- Ti2GaAl intermetallic (Cmmm), +1.5% strain applied along the [010] axis: DFT-PBE (remark: without LO-TO splitting) highest phonon wavenumber at q = 0 (without LO–TO splitting) 324 1/cm
- 2H-SiC (P63mc): Vashishta (force field) (remark: without LO-TO splitting) highest phonon wavenumber at q = 0 (without LO–TO splitting) 1009 1/cm; vs measured: SiC (3-layer polytype, F-43m): highest zone-centre phonon = 795 cm⁻¹ (Raman)
- Mn2Pd3Ni3 (P-4m2): MACE-MPA-0 (machine-learned potential) (remark: without LO-TO splitting) highest phonon wavenumber at q = 0 (without LO–TO splitting) 230 1/cm
- ytterbium carbide YbC6 (P6_3/mmc), (0001) biaxial strain, ε = -0.75%: DFT-PBEsol (remark: without LO-TO splitting) highest phonon wavenumber at q = 0 (without LO–TO splitting) 1544 1/cm; vs measured: unstrained YbC6 (stage-1 graphite intercalation compound, P63/mmc): highest zone-centre phonon = 1515 cm⁻¹ (300 K, micro-Raman)